First-principles data

* Co2 Fe1 Si1 (space group Fm-3m): GGA-PBEsol DOS near EF (about ±0.4 eV) 1.074 states/eV per atom, spin polarisation near the Fermi level -66.51 %, maximum spin magnetic moment on a single atom 2.732 μ_B; vs measured: ordered moment 2.6 μB (L2_1 full Heusler, for Fe, 300 K, XMCD at L2)
* Hf1 Pt4 Sc1 Si2 (space group Amm2), neutral vacancy on the Hf sublattice (V_Hf), calculated in a cell of 32 atoms: GGA-PBEsol DOS near EF (about ±0.4 eV) 0.335 states/eV per atom